According to optB86b-vdW, Pb<sub>3</sub>HfTi<sub>2</sub>O<sub>9</sub> (P-3m1, no. 164) (remark: doubtful: it includes the strain energy of another functional's geometry) has a formation energy per atom of -2.62 eV per atom. According to LDA+U, KNaH<sub>2</sub>Te<sub>2</sub> (Pm, no. 6) has a harmonic average of the effective mass of holes over crystal directions of 0.578 m0. According to PET-OMat-S (machine-learned potential), ordered Sc<sub>0.5</sub>In<sub>0.5</sub>N (Amm2, no. 38) has an average volume per atom of 12.3 A^3/atom. According to PW91, KGeAsCl<sub>2</sub> (P-6m2, no. 187) (at 4.5 GPa) has an electronic density of states near the Fermi level (within about 0.2 eV) of 1.049 states/eV per atom. As measured, CrN (Fm-3m) has a formation enthalpy of -123.4 kJ/mol (298 K). According to SevenNet-l3i5 (machine-learned potential), CrN (I4/mmm, no. 139) (remark: doubtful: it includes the strain energy of another functional's geometry) has a formation energy per atom of -0.27 eV per atom. According to SevenNet-l3i5 (machine-learned potential), MnAl (Pm-3m, no. 221) has an average volume per atom of 12.8 A^3/atom. At the BLYP level, Fe<sub>2</sub>CoCu (Cmcm, no. 63) shows a magnetization M of 1.65 Bohr magnetons per atom. In experiments on RbCdGeAs2 (P-1), a = 8.269, b = 8.452, c = 8.735 Å (single crystal, 173 K, single-crystal X-ray diffraction, on the paper's own axes). According to GGA-PBE, RbCdGeAs<sub>2</sub> (P-1, no. 2) (-1.2% uniaxial strain along [100]) has a cell length a of 8.418 Å, a b of 8.713 Å, a c-axis length of 8.923 Å, a volumetric mass density of 4.787 g/cm3, a mean nearest-neighbor separation of 2.724 Å and a shortest bond length from Cd to its first coordination sphere of 2.673 Å. At the GGA-PBEsol level, a 2D slab of CrFeBr<sub>6</sub> (remark: not the ground state) shows a cell length a of 6.336 Å, a mean nearest-neighbor separation of 2.483 Å, an out-of-plane distance between the outermost atoms of 2.880 Å, a shortest bond length from Fe to its first coordination sphere of 2.524 Å and a longest Fe bond length in the first coordination shell of 2.524 Å. At the GGA-PBE level, EuMnO<sub>2</sub> (R-3m, no. 166) (-1% biaxial strain in the (0001) plane) (remark: not the ground state) shows a magnetization M of 2.87 Bohr magnetons per atom. According to EAM (force field), Mo<sub>3</sub>Ag (P2/m, no. 10) has a bulk modulus K of 198 GPa. According to r²SCAN+rVV10, Sn2Ge5Pb (R3m) has an electronic density of states near the Fermi level (within about 0.2 eV) of 0.142 states/eV per atom. According to GGA-PBEsol, orthorhombic NaOH (+3% biaxial strain in the (001) plane) (remark: doubtful) has a harmonic average of the effective mass of holes over crystal directions of 1.321 m0. At the revPBE+D3(BJ) level, CsNaO<sub>8</sub>I<sub>2</sub> (R-3m, no. 166) shows a harmonic average of the effective mass of holes over crystal directions of 3.567 m0. At the LDA level, La<sub>2</sub>RuTiO<sub>6</sub> (Fm-3m, no. 225) shows a cell length a of 7.757 Å, a volumetric mass density of 7.438 g/cm3, a mean nearest-neighbor separation of 2.079 Å, a shortest bond length from Ti to its first coordination sphere of 1.905 Å and a longest Ti bond length in the first coordination shell of 1.905 Å. In experiments on MgO (Fm-3m), the volume is 9.35 Å³/atom (300 K, diffraction). According to PBEsol+U, wurtzite MgO has an average volume per atom of 11.8 A^3/atom. According to r²SCAN, Mn<sub>3</sub>NiN (Pm-3m, no. 221) (remark: doubtful: the result may have an error that comes from the set-up or the analysis) has a largest local magnetic moment (spin contribution) of 2.928 Bohr magnetons. According to rigid-ion Morse (force field), ordered Sn<sub>0.25</sub>Si<sub>0.75</sub>O<sub>2</sub> (Pmm2, no. 25) (-1% uniaxial strain along [001]) has an average volume per atom of 9.2 A^3/atom. According to GGA-PBE, BaSrMgReO<sub>6</sub> (F-43m, no. 216) (+0.75% uniaxial strain along [001]) has a magnetization M of 0.10 Bohr magnetons per atom. According to Stillinger-Weber (force field), ordered Cd<sub>0.5</sub>Hg<sub>0.5</sub>S (P-4m2, no. 115) (-2.25% biaxial strain in the (001) plane) has a ΔE vs. the undeformed cell of 8.280 meV per atom and a half-trace of the in-plane stress tensor (compression negative) of -2.405 GPa. According to r²SCAN, RbAgBr<sub>2</sub> (P-3m1, no. 164) has a harmonic average of the effective mass of holes over crystal directions of 1.152 m0. According to PBE+D3(BJ), CuGaAsCl (I212121) (remark: doubtful: it includes the strain energy of another functional's geometry) has a formation energy per atom of -0.23 eV per atom. According to GGA-PBEsol, CoNi<sub>2</sub>Mn (P2/m, no. 10) has a magnetization M of 1.30 Bohr magnetons per atom. At the r²SCAN level, PdNi<sub>3</sub>GeSi<sub>3</sub> (Pm, no. 6) (+1% biaxial strain in the (100) plane) shows a cell length a of 5.256 Å, a b of 3.412 Å, a c-axis length of 5.867 Å, a volumetric mass density of 6.934 g/cm3, a mean nearest-neighbor separation of 2.314 Å and a shortest bond length from Ge to its first coordination sphere of 2.413 Å.